orthorhombic CaPd2Ga (Pnma)
functional: DFT (r2SCAN)
mean atomic volume: 18.5 Å^3/atom

orthorhombic Ni3Sn2 (Pnma)
functional: DFT (r2SCAN)
mean atomic volume: 14.8 Å^3/atom

cubic Mg3InN (Pm-3m)
functional: DFT (r2SCAN)
mean atomic volume: 16.6 Å^3/atom

orthorhombic NaBi3O4Cl2 (Amm2)
functional: rev-vdW-DF2
mean atomic volume: 18.6 Å^3/atom

cubic ScSn3 (Pm-3m)
functional: DFT (r2SCAN)
mean atomic volume: 24.3 Å^3/atom

tetragonal Zn2SnS4 (I-4)
functional: r2SCANh
mean atomic volume: 22.4 Å^3/atom

rhombohedral Ba2Hg3Tl3 (R3m)
functional: DFT (r2SCAN)
mean atomic volume: 31.0 Å^3/atom

nickel, nonmagnetic calculation
functional: DFT (r2SCAN)
mean atomic volume: 10.4 Å^3/atom
measured: Ni (Fm-3m): volume 10.94 Å³/atom (diffraction)

tetragonal Mg2TeSe (P-4m2)
functional: DFT (r2SCAN)
mean atomic volume: 29.9 Å^3/atom

tetragonal Ta5W4 (I4/mmm)
functional: DFT (r2SCAN)
mean atomic volume: 17.0 Å^3/atom

tetragonal Zr4TaC4 (I4/m)
functional: r2SCAN+rVV10
mean atomic volume: 13.9 Å^3/atom

NdNiRu (Imma)
functional: DFT (r2SCAN)
mean atomic volume: 17.2 Å^3/atom

ScSe3 (P21/m)
functional: optB86b-vdW
mean atomic volume: 23.1 Å^3/atom

cubic Mg4Te3S (P-43m)
functional: r2SCAN+rVV10
mean atomic volume: 30.3 Å^3/atom

orthorhombic phosphorus pentoxide (Fdd2)
functional: r2SCAN+rVV10
mean atomic volume: 12.3 Å^3/atom
measured: volume 12.45 Å³/atom (diffraction)

hexagonal LiTaO2 (P63/mmc)
functional: r2SCAN+rVV10
mean atomic volume: 9.4 Å^3/atom

orthorhombic RaVS3 (Cmc21)
functional: DFT (r2SCAN)
mean atomic volume: 24.3 Å^3/atom

AgOF (P21/c)
functional: DFT (r2SCAN)
mean atomic volume: 13.4 Å^3/atom

monoclinic magnesium tetraphosphide (P21/c)
functional: HSEsol
mean atomic volume: 19.2 Å^3/atom
measured: volume 19.46 Å³/atom (diffraction)

trigonal Sc2Ti6O (P-3m1)
functional: DFT (r2SCAN)
mean atomic volume: 17.0 Å^3/atom

rhombohedral CaGe3Se4 (R3m)
functional: HSEsol
mean atomic volume: 23.6 Å^3/atom

Ge4Te3Se (R3m)
functional: r2SCAN+rVV10
mean atomic volume: 26.4 Å^3/atom

orthorhombic HgZn2S3 (Fdd2)
functional: r2SCANh
mean atomic volume: 21.4 Å^3/atom

monoclinic InSbBr6 (C2)
functional: r2SCAN+rVV10
mean atomic volume: 32.3 Å^3/atom